Simulation summary

r-BN / r2SCAN / volume 9 Å³ per atom [expt.: BN (F-43m): volume = 5.91 Å³/atom (diffraction)]